Simulation summary

Crystal & Space group & System & Theory & Remark & IP [eV] & measured \\
\hline
w-AlN & - & (10-10) surface plane, 8.1 Å thick film & SCAN & - & 5.9 & AlN (P63mc): ionisation energy 9.5 eV (air-exposed epitaxial film, unchanged after sputter and anneal, synchrotron ARUPS) \\
Cd2SnO4 & Pbam & (010) surface, 14.9 Å film & PBEsol & - & 5.9 & - \\
SiGe & Pmma, No. 51 & (100) surface plane, 4.0 Å slab, dangling bonds saturated with H & HSE06@PBE & - & 5.4 & - \\
Ga6Se3Te2S & - & Te_Se× (site 1 of 2) in a sheet, supercell of 36 atoms & PBE+D3(BJ) & doubtful & 5.7 & - \\
InGaSeTe & Cm, No. 8 & 2D sheet, 1L & HSE06@PBE & doubtful & 5.7 & - \\
Sc2CuGeN4 & P-6m2, No. 187 & (11-20) surface plane, 6.8 Å thick film & PBEsol & - & 4.0 & - \\
H2P2ZrO6 & P-3m1 & sheet, 2 layers & rVV10 & - & 6.6 & - \\
rock-salt PbTe & Fm-3m, No. 225 & (110) surface plane, 11.6 Å thick film & MS2 & - & 4.7 & PbTe (Fm-3m): ionisation energy 5 eV (sum of gap and electron affinity) \\
GeH & P-3m1, No. 164 & 2D sheet, 2L & PBE0@PBE & - & 5.6 & - \\
Mg4H2O5 & P-3m1, No. 164 & 2D sheet, 2L & revPBE+D3(BJ) & - & 3.5 & - \\
CsI & - & (110) film, about 10 Å thick & HSE06 & - & 5.5 & - \\
YAlO3 & R-3c & (11-20) surface, 5.3 Å film & PBEsol & - & 6.4 & - \\
Bi4S3Te3 & Cm, No. 8 & (010) surface plane, 8.4 Å thick film & PBEsol & - & 4.9 & - \\
Hf3S4Se2 & - & Zr_Hf (next to 5 S and 1 Se) in a sheet, site fraction 1/9 & HSE06@PBE & - & 6.3 & - \\
alpha-PbO & P4/nmm, No. 129 & 2D sheet, 2L & r2SCAN & - & 4.5 & - \\
W4S3O5 & Cm & sheet, 1 layer & r2SCAN+rVV10 & doubtful & 5.5 & - \\
CsTlClI & P4mm, No. 99 & (110) surface plane, 7.0 Å thick film & LDA & - & 5.2 & - \\
wurtzite SiC & - & (10-10) surface plane, 8.0 Å slab, dangling bonds saturated with H & r2SCAN & - & 5.2 & - \\
tetragonal rutile SnO2 & - & (100) surface plane, 9.5 Å thick film & HSE06@PBE & - & 9.4 & SnO2 (rutile, P42/mnm): ionisation energy 8.5 eV \\
Mo2Se2STe & - & 2D sheet & PBEsol & doubtful & 5.0 & - \\
zinc-blende AlAs & - & (110) surface plane, 10.1 Å thick film & PBEsol & - & 5.4 & AlAs (F-43m): ionisation energy 6 eV \\
PAsO4 & Pnma & sheet, 1 layer & PBE+D3(BJ) & - & 8.7 & - \\
GeSi3 & P2/m & (001) surface, 13.4 Å film, hydrogen-capped & PBE & - & 4.3 & - \\
cubic ZnTe & - & (110) surface plane, 6.6 Å thick film & RPBE+D3(BJ) & - & 5.2 & ionisation energy 5.76 eV ((110) face) \\